PBEsol predicts that anti-rutile Ti2N has a ρ(300 K) of 21.0 μΩ cm. LDA+SOC predicts that MoVC2 (space group P-3m1) has a mean atomic volume of 9.6 Å³/atom. PET-OMAD-S (machine-learned potential) gives K2MgZnF6 (space group Fm-3m) an isotropic aggregate V_S of 3.327 km s⁻¹ and a θ_D from elastic constants of 468.6 K. PBEsol predicts that YLuP2O8 (space group I-4m2) has a mean atomic volume of 11.7 Å³/atom. rSCAN gives zinc-blende ZnO a computed direct gap E_g,dir of 1.140 eV. In experiments on it, the band gap is 3.27 eV (zinc blende). WC gives ZrWAlC (space group P63mc) (on the lattice of NbWAlC) a DOS within ~0.2 eV of E_F of 0.452 states/eV per atom. LDA gives zinc-blende Si0.5Ge0.5 (-2.4% biaxial strain in the (001) plane, other dimensions held) an elastic strain energy of 15.41 meV per atom and an average in-plane stress (σ_xx + σ_yy)/2 (tensile > 0) of -5.147 GPa. PBEsol gives GaP (-0.8% biaxial strain in the (001) plane) a hole effective mass (harmonic mean over directions) of 0.209 m_0, a G_VRH of 53.37 GPa, an aggregate Young's modulus Y (VRH) of 133.4 GPa, an elastic strain energy of 1.288 meV per atom and an average in-plane stress (σ_xx + σ_yy)/2 (tensile > 0) of -1.205 GPa. Experiment gives unstrained GaP (F-43m) a hole mass of 0.6 m_e (weighted average), a shear modulus of 56 GPa (polycrystal, 298 K) and a Young's modulus of 139 GPa (polycrystal, 298 K). r2SCAN predicts that wurtzite ZnS (-1% uniaxial strain along [0001]) has a m_e* of 0.20 m_0. In the lab, unstrained ZnS (P63mc) shows an electron mass of 0.28 m_e (experimental value quoted from Madelung's 1992 compilation). r2SCAN gives AgAlS2 (space group P3m1) (+0.75% uniaxial strain along [0001]) a mean atomic volume of 18.4 Å³/atom. As measured, unstrained AgAlS2 (P3m1) has a volume of 18.14 Å³/atom (diffraction). PBEsol predicts that NaSbN2 (space group R-3m) has a m_e* of 0.19 m_0. PBEsol predicts that rutile-type IrO2 (at 1.5 GPa) has a mean atomic volume of 10.5 Å³/atom. In the lab, IrO2 (P42/mnm) at ambient pressure shows a volume of 10.68 Å³/atom (diffraction). PBEsol gives Mo2GeSi (space group Fm-3m) a DOS within ~0.2 eV of E_F of 1.139 states/eV per atom, an average band velocity magnitude at E_F of 4.423 10⁵ m/s, a directionally averaged bare plasma frequency of 7.825 eV and a direction-averaged ρλ of 4.285 10⁻¹⁶ Ω m². PBEsol gives ordered Sc0.5In0.5N (space group P-4m2) a hole effective mass (harmonic mean over directions) of 1.099 m_0, a G_VRH of 44.05 GPa, an aggregate Young's modulus Y (VRH) of 119.7 GPa, an elastic stiffness constant C11 of 232.6 GPa and an elastic stiffness constant C12 of 76.53 GPa. PBEsol predicts that CuAl3 (space group I4/mmm) has a DOS within ~0.2 eV of E_F of 0.353 states/eV per atom, an average band velocity magnitude at E_F of 11.96 10⁵ m/s, a G_VRH of 36.10 GPa, an aggregate Young's modulus Y (VRH) of 96.83 GPa, an elastic stiffness constant C11 of 172.3 GPa and an elastic stiffness constant C12 of 76.18 GPa. PBEsol predicts that LaAlGe (space group I41md) (+1.2% biaxial strain in the (001) plane) has an elastic strain energy of 2.774 meV per atom and an average in-plane stress (σ_xx + σ_yy)/2 (tensile > 0) of 1.537 GPa. PBEsol gives Ag a unit-cell parameter a of 4.054 Å, a D_calc of 10.75 g/cm³, a mean distance to the closest neighbouring atom of 2.867 Å, a minimum first-shell coordination distance d_min of Ag of 2.867 Å and a longest Ag–neighbour distance in the first coordination sphere of 2.867 Å. In the lab, it shows a = 4.09 Å (fcc, in calcined multiphase oxide composite powder, XRD Rietveld refinement) and a density of 10.5 g/cm³ (pure). PBEsol predicts that fluorite-type CoSi2 (at 10 GPa) has a mean atomic volume of 11.9 Å³/atom. In the lab, CoSi2 (Fm-3m) at ambient pressure shows a volume of 12.87 Å³/atom (diffraction). LDA gives antifluorite K2S a B_0 of 24 GPa. PBE predicts that pyrite-type RhSe2 (space group Pa-3) has a computed band gap of 0.00 eV. As measured, RhSe2 (IrSe2 structure, Pnma) has an optical gap of 0.6 eV (polycrystal, n-type). PET-OMat-S (machine-learned potential) gives TiWMoAl5 (space group P4/mmm) a mean atomic volume of 15.6 Å³/atom. PBEsol gives Ta2RuAg (space group I4/mmm) (remark: without LO-TO splitting) a highest optical phonon frequency at Γ of 210 1/cm. PBEsol predicts that CaB6 (space group Pm-3m) has a longitudinal sound speed in the polycrystalline material of 10.36 km s⁻¹, an isotropic aggregate V_S of 5.832 km s⁻¹ and a θ_D from elastic constants of 894.8 K. Experiment gives it a Debye temperature of 700 K (diffraction, x-ray). r2SCAN predicts that VWSi (space group F-43m) has a DOS within ~0.2 eV of E_F of 0.607 states/eV per atom, an average band velocity magnitude at E_F of 3.962 10⁵ m/s, a spin polarization near the Fermi level of -19.04 % and a largest local spin magnetic moment μ_spin of 1.522 μ_B.